Simulation summary

According to rev-vdW-DF2, Mo2S3Se in P-6m2 has a lattice constant a of 3.199 Å and a lattice constant c of 25.00 Å.

At the PBE level, Al4P3As in R3m shows a lattice constant a of 3.932 Å, a lattice constant c of 38.54 Å, a density of 2.663 g/cm³, a mean distance to the nearest neighbour of 2.393 Å and a shortest distance between two atoms of 2.384 Å.

According to PBEsol, GdTaO4 in P2/c has a lattice constant a of 5.155 Å, a lattice constant b of 5.476 Å and a lattice constant c of 5.336 Å. Measurements on it find a = 5.17 Å (on the paper's own axes).

According to PBEsol, the point defect Cl_{O} (site 2 of 4) in monoclinic ordered Si0.25Ge0.75O2 in C2 (6.25% Cl) has a lattice constant a of 7.128 Å, a lattice constant b of 7.287 Å, a lattice constant c of 7.562 Å, a mean distance from the doped site to its 2 nearest neighbours of 2.501 Å and a change in volume per atom of 11.73 %.

According to PBEsol, a two-dimensional (2D) nanosheet of WSeTe has a lattice constant a of 3.380 Å, a lattice constant b of 5.829 Å and a height between the outermost atoms of 3.770 Å.

According to PBEsol, a two-dimensional (2D) nanosheet of ScSbSe2S has a lattice constant a of 3.878 Å, a mean distance to the nearest neighbour of 2.659 Å, a height between the outermost atoms of 6.363 Å and a mean distance from S to its 3 nearest neighbours of 2.490 Å.

According to PBE+D3(BJ), Bi substituting for Se in NbSSe in P-6m2 (1 in 8) has a lattice constant a of 3.316 Å, a lattice constant c of 12.54 Å, a mean distance from the doped site to its 3 nearest neighbours of 3.029 Å and a change in volume per atom of -0.019 %.

At the PBEsol level, Si7C3Ge4 in Imm2 shows a lattice constant a of 3.523 Å, a lattice constant b of 3.531 Å and a lattice constant c of 35.51 Å.

According to PBEsol, monoclinic PtPdGeSi in Pm has a lattice constant a of 5.704 Å, a lattice constant b of 3.548 Å and a lattice constant c of 6.075 Å.

At the PBEsol level, monoclinic ordered Sc0.6In0.4N in C2/m shows a lattice constant a of 10.57 Å, a lattice constant b of 3.229 Å, a lattice constant c of 7.876 Å, a density of 6.160 g/cm³, a mean distance to the nearest neighbour of 2.231 Å and a β of the conventional cell of 119.4 °.

At the PBEsol level, the point defect Cl_{S} (5-fold site) in orthorhombic Sr2SnS4 in Ama2 (12.5% Cl) shows a lattice constant a of 9.970 Å, a lattice constant b of 10.22 Å, a lattice constant c of 7.431 Å, a mean distance from the doped site to its nearest neighbour of 2.928 Å and a change in volume per atom of 2.692 %.

At the PBE level, the point defect Mo_{Mn} (site 1 of 2) in triclinic Mn4Al11 in P-1 (1 in 8) shows a lattice constant a of 5.040 Å, a lattice constant b of 5.099 Å, a lattice constant c of 8.839 Å, a mean distance from the doped site to its 10 nearest neighbours of 2.678 Å and a change in volume per atom of 2.225 %.

At the PBE level, wurtzite CdTe in P63mc shows a lattice constant a of 4.676 Å, a lattice constant c of 7.665 Å, a density of 5.492 g/cm³, a mean distance to the nearest neighbour of 2.866 Å and a shortest distance between two atoms of 2.866 Å. Measurements on CdTe (P63mc) find a = 4.57, c = 7.47 Å and a density of 5.9 g/cm³ (wurtzite, 300 K).

According to PBEsol, the point defect Ag_{Ni} in orthorhombic Fe3NiB2 in Cmcm (1 in 4) has a lattice constant a of 7.093 Å, a lattice constant b of 7.186 Å, a lattice constant c of 4.199 Å, a mean distance from the doped site to its 15 nearest neighbours of 2.540 Å and a change in volume per atom of 3.396 %.

According to r2SCAN, Ga substituting for Cd in MgCdZn2S4 in P3m1 (1 in 4) has a lattice constant a of 3.923 Å, a lattice constant c of 13.00 Å, a mean distance from the doped site to its 4 nearest neighbours of 2.430 Å and a change in volume per atom of -0.407 %.

At the PBE level, the point defect Sc_{Zr} (site 1 of 2) in orthorhombic ordered Hf0.25Zr0.75O2 in Amm2 (1 in 6) shows a lattice constant a of 3.631 Å, a lattice constant b of 7.262 Å, a lattice constant c of 10.44 Å, a mean distance from the doped site to its 4 nearest neighbours of 2.099 Å and a change in volume per atom of -0.108 %.

According to LDA, Sn substituting for Ga (next to 4 P) in Ga4P3As in Pmm2 (6.25% Sn) has a lattice constant a of 3.888 Å, a lattice constant b of 7.746 Å, a lattice constant c of 5.475 Å, a mean distance from the doped site to its 4 nearest neighbours of 2.519 Å and a change in volume per atom of 1.986 %.

At the r2SCAN level, hexagonal CaCuP in P6_3/mmc shows a lattice constant a of 4.011 Å, a lattice constant c of 7.892 Å, a density of 4.066 g/cm³, a mean distance to the nearest neighbour of 2.558 Å and a shortest distance between two atoms of 2.316 Å. When it is measured, a = 4.06, c = 7.811 Å (powder XRD).

At the PBE level, the point defect Zn_{Li} (site 1 of 2) in rhombohedral Li2TaNbO6 in R3 (1 in 8) shows a lattice constant a of 5.207 Å, a lattice constant c of 13.97 Å, a mean distance from the doped site to its 6 nearest neighbours of 2.193 Å and a change in volume per atom of 0.767 %.

At the PBEsol level, FePt2Ni2 in R-3m shows a lattice constant a of 2.644 Å, a lattice constant c of 31.63 Å, a density of 14.65 g/cm³, a mean distance to the nearest neighbour of 2.517 Å and a shortest distance between two atoms of 2.439 Å.

According to LDA, the point defect Br_{S} (site 3 of 3) in rhombohedral ordered SnS1.25Se0.75 in R3m (10% Br) has a lattice constant a of 7.420 Å, a lattice constant c of 18.09 Å, a mean distance from the doped site to its 3 nearest neighbours of 2.861 Å and a change in volume per atom of 1.162 %.

According to PBEsol, monoclinic Li2LuBiS4 in C2/m has a lattice constant a of 12.46 Å, a lattice constant b of 3.848 Å, a lattice constant c of 6.745 Å, a density of 5.492 g/cm³, a mean distance to the nearest neighbour of 2.678 Å and a β of the conventional cell of 100.2 °.

According to PBE+D3(BJ), rhombohedral ordered AlSe0.5S0.5 in R3m has a lattice constant a of 3.636 Å and a lattice constant c of 23.98 Å.

At the PBEsol level, the point defect Zn_{In} in tetragonal InBSb2 in P-4m2 (12.5% Zn) shows a lattice constant a of 4.019 Å, a lattice constant c of 6.176 Å, a mean distance from the doped site to its 4 nearest neighbours of 2.591 Å and a change in volume per atom of -1.852 %.